DFT results

## cadmium beryllium niobium telluride (Cd31Be8NbTe40) (P1, triclinic)
r2SCAN+rVV10 results
bulk elastic modulus: 45 GPa

## silver zinc indium telluride (AgZn2InTe4) (I-42m, tetragonal), (1 0 2) slab
the study of adsorption in HSE06 (starting from r2SCAN+rVV10's structures) results
E_ads of CO (HSE06): -0.18 eV

## TiWNi6 (Pmm2), (010) surface
DFT (r2SCAN) results
r2SCAN molecular adsorption energy of H2O: -0.94 eV

## orthorhombic cadmium diphosphide
hybrid DFT (HSE06) results
calculated direct gap Eg^dir: 2.42 eV
calculated band gap with SOC: 2.11 eV
observed: CdP2 (P43212): band gap = 2.02 eV (single crystal, 293 K), band gap = 2.06 eV (single crystal, 300 K)

## nickel arsenide sulfide (P213, cubic)
DFT (r2SCAN) results
ΔEf: -0.38 eV/atom

## La3P2Se (P-3m1, trigonal)
DFT (r2SCAN) results
density: 5.49 g/cc
decomposition energy ΔEd (compound minus competing phases): -3 meV per atom
cohesive energy (E_coh): 5.55 eV/atom
density of states at the Fermi energy: 0.27 per eV per atom

## tantalum iridium arsenide (TaIr8As23) (Pm, monoclinic)
hybrid DFT (HSE06) results
calculated VBM–CBM gap: 0.92 eV

## intermetallic Mg2Pt2Ga (Immm, orthorhombic)
DFT (r2SCAN) results
G: 49 GPa
E: 130 GPa